When L12 ZrRh3 (space group Pm-3m) is calculated with vdW-DF3-opt2, the sound velocity, longitudinal is 5.94 km s⁻¹, the transverse sound velocity is 3.30 km s⁻¹ and the Debye characteristic temperature is 440 K. In the lab, ZrRh3 (Pm-3m) shows a Debye temperature of 436 K (calorimetric).
We ran MS2 on Ru2Ge3 (space group P-4c2) and found that its calculated bandgap energy is 0.45 eV. Measurements on it find a band gap of 0.34 eV (high-temperature, thermal gap).
We ran rev-vdW-DF2 on lanthanum hexaboride (LaB6) (space group Pm-3m) and found that its cell parameter a is 4.144 Å. Experimentally, it has a = 4.157 Å (296 K).
When demicheleite-(Br) (BiSBr) (space group Pnma) is calculated with r²SCAN+rVV10, the cell parameter a is 8.230 Å, the length of lattice vector b is 4.060 Å and the c-axis length is 9.821 Å. Experiment gives it a = 8.02, b = 4.01, c = 9.7 Å (diffraction, on the paper's own axes).
We ran r²SCAN0 on ferric oxychloride (FeOCl) (space group Pmmn) and found that its rigidity modulus μ of the isotropic aggregate is 21.9 GPa, its aggregate Young's modulus is 53.8 GPa, its isotropic transverse contraction ratio is 0.229, its C11 is 165 GPa, its C12 is 55.6 GPa and its C13 is 5.9 GPa.
When tetraberyllium boride (Be4B) (space group P4/nmm) is calculated with vdW-DF-cx, the B_0 is 132 GPa. In the lab, Be4B (P4/nmm) shows a bulk modulus of 123 GPa (298 K, adiabatic).
When Na2SrGeS4 (space group R3c) (on the r2SCAN structure) is calculated with r²SCAN with independent particles and HSE06's gap, where absorption reaches 1 per μm, the calculated optical (excitonic) gap is 3.95 eV. When it is measured, the optical gap is 3.8 eV (at an unstated temperature, from the absorption edge).
We ran r²SCAN+rVV10 on α-CsCl (space group Pm-3m) and found that its ε_s is 6.6. Measurements on it find a static permittivity of 6.95.
We ran PBE on Na2In2GeS6 (space group Cc) and found that its V/N is 26.7 Å³ per atom. In experiments on it, the volume is 25.07 Å³/atom (293 K, diffraction).
When ferrosilite (ferrous metasilicate) (space group Pbca) is calculated with HSE06, the rigidity modulus μ of the isotropic aggregate is 50.5 GPa, the aggregate Young's modulus is 124 GPa, the isotropic transverse contraction ratio is 0.226, the C11 is 131 GPa, the C12 is 44.7 GPa and the C13 is 24.9 GPa. When it is measured, the shear modulus is 52 GPa (295 K, Voigt-Reuss-Hill average of measured elastic constants) and the Poisson's ratio is 0.28 (295 K, Voigt-Reuss-Hill average of measured elastic constants).
We ran HSE06 on β-tungsten oxide (W10O29) and found that its formation enthalpy is -2.11 eV/atom. As measured, it has a formation enthalpy of -16200 kJ/mol for W20O58, or -2.15 eV/atom (monoclinic).
When β-gallium(III) nitride is calculated with HSE06 (remark: without LO-TO splitting), the highest optical phonon frequency at Γ is 550 cm-1. As measured, it has a highest zone-centre phonon of 552 cm⁻¹.
We ran r²SCAN+rVV10 on HoRh (space group Pm-3m) (remark: 4f moments left out) and found that its spin magnetic moment μ_S on the rhodium atom is 0.00 μ_B.
We ran HSEsol on Mg10Si3O14(OH)4 (space group Pnn2) and found that its C33 is 298 GPa, its C44 is 94.7 GPa and its C66 is 94.5 GPa.
We ran B3LYP on wittichenite (BiCu3S3) and found that its cell parameter a is 6.954 Å, its length of lattice vector b is 8.486 Å and its c-axis length is 10.417 Å. In experiments on it, a = 6.716, b = 7.723, c = 10.395 Å (diffraction, on the paper's own axes).
When alpha-manganese molybdate is calculated with vdW-DF3-opt2, the formation enthalpy is -1.96 eV/atom. Measurements on it find a formation enthalpy of -290.7 kcal/mol (298 K).